dhcp Al in P6₃/mmc, no. 194; EAM (force field); volume per atom: 16.7 Å³/atom [measured: Al (Fm-3m): volume = 16.41 Å³/atom (diffraction)]